crystal	space group	measured	method	formation energy per atom [eV/atom]
Na₂SnTe₂	Pnma, no. 62	-	r2SCAN+rVV10	-0.72
YRhP	P213	-	r²SCAN	-1.39
yttrium oxyfluoride	R3̄m, no. 166	formation enthalpy -1235 kJ/mol (powder, 298 K, oxide melt drop solution calorimetry)	r2SCAN+rVV10	-4.14
wurtzite gallium phosphide	-	GaP (F-43m): formation enthalpy -103.2 kJ/mol (298 K, tin solution calorimetry)	r2SCAN+rVV10	-0.51
scandium niobate	I4̄, no. 82	-	r²SCAN	-3.32
AlGaS₃	Cc, no. 9	-	r²SCAN	-1.03
Ba₂PdTe	R3̄m, no. 166	-	r2SCAN+rVV10	-1.21
MgNiPr₄	F4̄3m, no. 216	-	r²SCAN	-0.15